Computed values

Cu2GeTe4Tl2 (Fmm2, #42) by r2SCAN+rVV10 → permittivity at 633 nm (ε1) 12, permittivity at 633 nm (ε2) 13
C10H12MnN2O8S2 (P2_1/c, #14) by r2SCAN+rVV10 → bulk over shear modulus 2.33, longitudinal sound speed 4.63 km/s, transverse sound speed 2.42 km/s, mean sound speed 2.71 km/s, Debye temperature 377 K, minimum lattice thermal conductivity 1.2 W/(m K)
Y2Rh5As2 (P4/mmm) by r2SCAN → electrons per atom (filled shells, As 4p) 3.4, band centre from the Fermi level (filled shells, As 4p) -4.91 eV
MnFe6B2 (Immm) by r2SCAN → volume 10.4 Å³ per atom
Cu2GePt5 (Pbam, #55) by r2SCAN → electrons per atom (filled shells, Ge 4p) 2.8, band centre from the Fermi level (filled shells, Ge 4p) -5.32 eV
AlGaNa2O4 (I-4, #82) by r2SCAN + SOC → r2SCAN gap with the coupling 4.21 eV
C6H7ClN2O2 (P-1, #2) by r2SCAN+rVV10 → shear modulus 5.8 GPa, Young's modulus 15.9 GPa, Poisson ratio 0.36, density 1.58 g/cm³, hydrostatic bulk modulus 12.6 GPa, universal anisotropy index 12
Ba4FeTaO8 (Cmmm) by r2SCAN+U → hole mass (along c) 8.8 m_e, hole mass (along a) 9.6 m_e, hole mass (along b) 38 m_e
FeHfRbS3 (P-1, #2) by r2SCAN → electrons per atom (filled shells, Rb 4p) 6.0, band centre from the valence band top (filled shells, Rb 4p) -11.94 eV, electrons per atom (filled shells, Fe 3d) 6.6, band centre from the valence band top (filled shells, Fe 3d) -2.61 eV, electrons per atom (filled shells, Hf 5d) 2.8, electrons per atom (filled shells, S 3p) 4.8
α-sodium vanadium oxyphosphate by r2SCAN+U → volume 11.0 Å³ per atom [lab value: volume = 11.10 Å³/atom (293 K, diffraction)]
AlFePt2 (P4/mmm, #123) by r2SCAN → mean Bader basin volume (Pt) 20.6 Å³, mean Bader basin volume (Fe) 10.6 Å³, mean Bader basin volume (Al) 4.6 Å³
Cu2F9Rb3Zn (C2, #5) by r2SCAN+U → net magnetic moment 0.00 μB per atom
Cl8Ge2MgSn (P-1, #2) by r2SCAN+rVV10 shifted to the HSE06 gap → refractive index at 589 nm (at 28° from a) 2.09, refractive index at 589 nm (at 49° from c) 2.11, refractive index at 589 nm (at 41° from c) 2.13
Zr2Mo3Si4 (P21/c) by r2SCAN → formation energy -0.72 eV per atom
Ce2H2TeSe (P-3m1) by r2SCAN → energy above hull 10 meV/atom, cohesive energy 4.42 eV/atom, density 6.56 g/cm³
Rb2MgZnF6 (P4/mmm) by r2SCAN → energy above hull 1 meV/atom, cohesive energy 4.17 eV/atom, density 4.57 g/cm³
Cr3N2 (I4/mmm) by r2SCAN → interband ε2 (0.5 eV) 21, interband ε2 (0.75 eV) 22, interband ε2 (1 eV) 39, interband ε2 (1.25 eV) 21, interband ε2 (1.5 eV) 18, interband ε2 (2 eV) 18
Br8Li2NpSr (P-1, #2) by r2SCAN+U → other spins edge below the valence band top 0.00 eV, other spins edge above the conduction band bottom 0.81 eV
CoCuOS (P2_1/m, #11) by r2SCAN → field gradient Vzz (S) 1.01 ×10²¹ V/m², field gradient's asymmetry (S) 0.41, quadrupole coupling size (S) 1.70 MHz, highest NQR line (S) 0.873 MHz
La2Mg2Zn15 (R-3m, #166) by r2SCAN → width of hyperbolic range 0.00 eV, mean interband ε2 from 800 to 2500 nm 54
LiNa3NiO6Ru (C2, #5) by r2SCAN+U → distance to the next valence band of its spin 0.00 eV
Cs2F5OTiTl (I4mm, #107) by r2SCAN → electron density of states mass 29 m_e, effective density of conduction states at 300 K 3.9e+21 per cm³, distance to the next conduction band 0.63 eV, hole mass 1.0 m_e, hole density of states mass 4.6 m_e, effective density of valence states at 300 K 2.4e+20 per cm³
As2BiLa4 (Cmcm, #63) by r2SCAN+rVV10 → quadrupole coupling size (As) 10.7 MHz, highest NQR line (As) 5.68 MHz
KNbB2O6 (Pmn21) by r2SCAN → energy above hull 10 meV/atom, cohesive energy 6.37 eV/atom, density 3.06 g/cm³
Br8Ge4Hg (C2/m, #12) by r2SCAN+rVV10 → mean Bader basin volume (Hg) 45.8 Å³, mean Bader basin volume (Ge) 18.1 Å³, mean Bader basin volume (Br) 35.7 Å³
C4H14N2O6P2Zn2 (P2_1/c, #14) by r2SCAN+rVV10 → electrons per atom (filled shells, C 2p) 3.0, band centre from the valence band top (filled shells, C 2p) -4.03 eV, electrons per atom (filled shells, P 3p) 1.4, band centre from the valence band top (filled shells, P 3p) -5.11 eV, electrons per atom (filled shells, O 2p) 5.1, band centre from the valence band top (filled shells, O 2p) -2.57 eV
KIO4 (I41/a) by r2SCAN → electron mass (in the ab plane) 0.79 m_e, electron mass (along c) 0.74 m_e
CaZr(AsO4)2 (I-4m2) by r2SCAN → formation energy -2.38 eV per atom
CrP2RbS3Se4 (C2, #5) by r2SCAN+rVV10 → energy above hull 1 meV/atom, cohesive energy 3.50 eV/atom, density 3.60 g/cm³
AlCa2O6Ta (P2_1/c, #14) by r2SCAN → nearest neighbours (Al–O) 1.91 Å, nearest neighbours (Ta–O) 1.98 Å, nearest neighbours (Ca–O) 2.35 Å
Y5Si2Se2 (Cmce) by r2SCAN → net magnetic moment 0.21 μB per atom
GaPSc2 (Cmcm, #63) by r2SCAN → bulk modulus 88 GPa